Calculated properties

According to BEEF-vdW, double perovskite AgBr6Cs2Tl has an a of 11.468 angstrom. As measured, it has a = 11.08 Å.
At the r2SCAN+D3 level, Br3CsMn (space group P6_3/mmc) shows an a of 7.599 angstrom and a unit cell dimension c of 6.415 angstrom. Measurements on it find a = 7.609 Å (CsNiCl3 type).
At the r2SCAN+D4 level, gillespite I (BaFeO10Si4) shows an a of 7.520 angstrom and a unit cell dimension c of 16.121 angstrom. Measurements on it find a = 7.495, c = 16.05 Å (gillespite, X-ray diffraction).
According to optB86b-vdW, spinel CdCr2O4 (space group Fd-3m) has an a of 8.612 angstrom. Experiment gives it a = 8.567 Å (spinel).
At the vdW-DF2 level, Rb4Ge(P2S6)2 (space group C2/c) shows an a of 12.592 angstrom, a unit cell dimension b of 8.229 angstrom, a unit cell dimension c of 24.275 angstrom and an angle between the a and c axes of 99.91 degrees.
At the vdW-DF-cx level, rock-salt RbH (space group Fm-3m) shows an a of 5.973 angstrom. In experiments on it, a = 6.049 Å (B1).
According to vdW-DF3-opt2, orthorhombic AgNbO3 (space group Pbcm) has an a of 5.558 angstrom, a unit cell dimension b of 5.631 angstrom and a unit cell dimension c of 15.606 angstrom. In the lab, AgNbO3 (Pbcm) shows a = 5.546, b = 5.603, c = 15.636 Å (292 K, diffraction, on the paper's own axes).
At the r2SCAN+D4 level, anglesite (PbSO4) (space group Pnma) shows an a of 8.437 angstrom, a unit cell dimension b of 5.388 angstrom and a unit cell dimension c of 6.946 angstrom. Experimentally, it has a = 8.48 Å (synchrotron powder XRD, on the paper's own axes).